First-principles data

compound, space group, system, observed, method, remark, result
F6GaTi, R-3, -, -, PBEsol, -, average volume per atom 12.7 A^3/atom
Cd2CuO4Sn, Imm2, -, -, MVS, -, density of states within about 0.2 eV of the Fermi energy 0.302 states/eV per atom
C4H4I2ZnN2, C2/c, -, -, r2SCAN+D3(BJ), without LO-TO splitting, highest optical phonon frequency at Γ 3217 cm-1
iron monoboride, P-6m2, under uniaxial strain of -0.75% in the [1-100] direction, "unstrained FeB (Pnma): volume = 8.23 Å³/atom (300 K, diffraction)", PBEsol, -, average volume per atom 7.9 A^3/atom
PdRuSi3V, Pmm2, -, -, rev-vdW-DF2, -, calculated VBM–CBM gap 0.00 eV
CuF6RbSc, P312, in the RbCuAlF6 lattice, -, r²SCAN, -, spectral reflectance at 589 nm 4.229 %; index of refraction at 589 nm 1.517; imaginary part of the refractive index at 589 nm 0.027; index of refraction at 193 nm 1.514; imaginary part of the refractive index at 193 nm 0.050
cobalt dichloride, Fm-3m, -, "CoCl2 (R-3m): optical gap = 3.35 eV (single crystal, charge-transfer absorption edge)", PBEsol+DMFT, not the ground state, calculated VBM–CBM gap 4.67 eV
CGe2Sn3, P-4m2, -, -, r²SCAN, -, formation energy from the elements 0.46 eV atom⁻¹
FrRb2TaTe4, I-42m, I222 order, -, HSE06, -, total energy with respect to the I-42m-ordered phase 0.010 meV/atom
Ba3Sn5, Cmcm, (001)-plane biaxial strain: +2%, unstrained Ba3Sn5 (Cmcm): volume = 34.51 Å³/atom (diffraction), PBEsol, -, average volume per atom 34.7 A^3/atom
Ga3Ru5, Cmmm, -, -, r²SCAN, -, ρ 10.79 g/cm^3; ⟨dNN⟩ 2.597 Å; unit cell dimension a 6.021 Å; lattice constant b 8.544 Å; c 4.274 Å; mean radius of the first coordination shell around the ruthenium site 2.738 Å
AgCuZnSnTe4, Aem2, -, -, HSE06, doubtful: it includes the strain energy of another functional's geometry, total energy with respect to the I-4-ordered phase 27.64 meV/atom
BiS2Sb3Se2Te2, Pm, under uniaxial strain of -2.4% in the [100] direction, -, HSE06+D3, -, average volume per atom 28.7 A^3/atom
Li2SnI4, P1, P1 order with 62% unlike pairs, -, PET-OMAD-S+D3(BJ) (machine-learned potential), -, bulk elastic modulus 21 GPa
lutetium(III) sulfide, R-3m, -, -, MS1, -, directionally averaged hole effective mass (harmonic mean) 0.838 m₀
CCdFKO3, P-6m2, external pressure of 6 GPa, "CCdFKO3 (P-6m2) at ambient pressure: optical gap = 5.46 eV (powder, UV-vis diffuse reflectance)", r²SCAN, -, calculated VBM–CBM gap 3.00 eV
BaRhO6I, P312, -, -, HSE06, -, calculated direct band gap 3.593 eV
RhSn2, Cmce, under uniaxial strain of +2% in the [100] direction, unstrained RhSn2 (I4/mcm): volume = 19.25 Å³/atom (diffraction), HSE12, -, average volume per atom 20.3 A^3/atom
BaBiPt2Sb, P21/m, -, -, PET-OMat-S (machine-learned potential), without LO-TO splitting, highest optical phonon frequency at Γ 162 cm-1
Fe3Pd, Immm, -, -, PBEsol, -, ρ 9.234 g/cm^3; ⟨dNN⟩ 2.464 Å; unit cell dimension a 2.963 Å; lattice constant b 4.100 Å; c 8.112 Å; mean distance between the palladium site and the 14 closest atoms 2.690 Å
GeK2PbSnTe4, Cm, -, -, r²SCAN, -, conduction-band effective mass 0.31 m₀
FeGeHf, P63/mmc, -, -, MGGAC, -, magnetization M 0.81 μ_B/atom
As3GaIn2, I4/mmm, -, -, TM, -, density of states within about 0.2 eV of the Fermi energy 0.539 states/eV per atom
trigonal elemental selenium, -, -, volume = 27.26 Å³/atom (diffraction), r2SCAN+D3(BJ), -, average volume per atom 27.0 A^3/atom
aluminium, -, external pressure of 5 GPa, Al (Fm-3m) at ambient pressure: volume = 16.60 Å³/atom (diffraction), EAM (force field), -, average volume per atom 15.6 A^3/atom
MoS8W3, Imm2, -, "Mo0.25W0.75S2 (alloy, P63/mmc): band gap = 2.27 eV (1 layer, 300 K, scanning tunnelling spectroscopy)", r2SCAN+rVV10, -, calculated direct band gap 1.719 eV
Ca3O3S4Ta2, P63, -, -, HSE06, -, calculated VBM–CBM gap 0.00 eV
VMo3, Fm-3m, at 7.5 GPa, -, SG4, -, average volume per atom 14.4 A^3/atom
As2Ga2InP, P3m1, (0001)-plane biaxial strain: +1.5%, -, PBEsol, doubtful: the gap is so narrow that the bands may be crossed or inverted, calculated direct band gap 0.070 eV
CdMg4Se8Zn3, C2, under uniaxial strain of +1.5% in the [001] direction, -, PBEsol, -, calculated direct band gap 1.697 eV
Nb5Ta4, P-3m1, -, -, r²SCAN, -, density of states within about 0.2 eV of the Fermi energy 1.324 states/eV per atom
C4H6N4O3S2, P-1, (100)-plane biaxial strain: -1%, -, r2SCAN+D4, -, calculated VBM–CBM gap 3.59 eV